Calculated properties

Boltzmann equation in r2SCAN, with Hg's mass set to 112.4 run on tetragonal Mg2HgZn2Se5 (I-4m2), temperature: 300, mass of: Hg, mass: 112.4 finished: relative coherence contribution to the lattice thermal conductivity at room temperature (BTE, r2SCAN, one element's mass changed) = 5.00 %, Γ_4ph/Γ_total of heat-carrying phonons at room temperature (r2SCAN, BTE, mass of one element changed) = 29.0 %, κ-weighted median phonon MFP at room temperature with mass substitution on one element (Boltzmann transport, r2SCAN meta-GGA) = 14.8 nm, BTE-calculated LTC along the a axis at room temperature using r2SCAN with one element assigned a different mass = 3.39 W/m-K, b-axis lattice thermal conductivity at room temperature (BTE, r2SCAN) with the atomic mass of one element changed = 3.39 W/m-K, phonon thermal conductivity in the c direction at room temperature from the BTE with r2SCAN force constants and one element assigned a different mass = 1.20 W/m-K
r2SCANh run on tetragonal MgZnS2 (P-4m2) finished: electronic dielectric constant = 4.39, wavenumber of the lowest optical phonon at the Γ point = 110 1/cm, frequency of the highest optical mode at the Γ point (LO–TO splitting included) = 426 1/cm
r2SCAN+D4 run on rhombohedral germanium monoselenide, (11-20) surface plane finished: E_surf = 0.41 J m⁻²
r2SCAN+rVV10 run on bcc iron (Im-3m), (411) surface plane finished: work function = 3.91 eV; vs lab value: Fe (Im-3m): work function = 4.7 eV (approximate)
r2SCAN, of the electrons alone, at long wavelengths run on olivine-type beryllium aluminum oxide finished: birefringence = 0.007, refractive index (RI) = 1.729; vs lab value: size of the birefringence = 0.009 (chrysoberyl, single crystal, at 589 nm), refractive index = 1.74 (chrysoberyl, mean of principal indices)
r2SCAN, with HSE06's ε∞ run on rhombohedral Mn2InMo3Se8 (R-3m) finished: total (electronic + ionic) dielectric constant = 12.2
r2SCAN meta-GGA run on orthorhombic HfPtGe (Pnma) finished: average volume per atom = 16.8 Å^3/atom
r2SCAN meta-GGA run on monoclinic Sb3S4Cl (Cc), (010) surface plane finished: E_surf = 0.09 J m⁻²
an independent-particle absorption spectrum (r2SCAN, shifted to HSE06's gap) run on monoclinic mercurous tungstate (Hg2WO4) (C2/c) finished: computed energy of the absorption threshold above the fundamental gap = 0.16 eV, birefringence Δn at 589 nm = 0.538, refractive index n (λ = 589 nm) = 2.47
DD-r2SCANH with spin-orbit coupling run on hexagonal yttrium indium oxide (YInO3) (P63cm) finished: computed Eg = 4.58 eV; vs lab value: band gap = 3.8 eV (powder, diffuse reflectance edge)
r2SCAN+rVV10 run on CsLi2P (Pmmn) finished: magnetic moment per atom = 0.00 μB per atom
r2SCAN+U run on BaCu2O4 (I41/a) finished: calculated density = 5.85 g/cm³, energy relative to competing phases = 47 meV atom⁻¹